DFT results

Calculations on dibarium titanate (I4/mmm) (on the lattice of Ba2HfO4) with HSE06 yield a theoretical band gap of 3.12 eV. Calculations on Ga4TeSe3 (P3m1) (+1.5% uniaxial strain along [11-20]) with LDA yield a theoretical band gap of 0.32 eV. With PBE, we obtain for CoCd2 (Fddd) a theoretical band gap of 0.00 eV. Experiment gives MgGeO3 (Pbca) an optical gap of 5.68 eV (polycrystal, 295 K, diffuse reflectance). With HSE06, we obtain for magnesium metagermanate (P4mm) a theoretical band gap of 3.12 eV.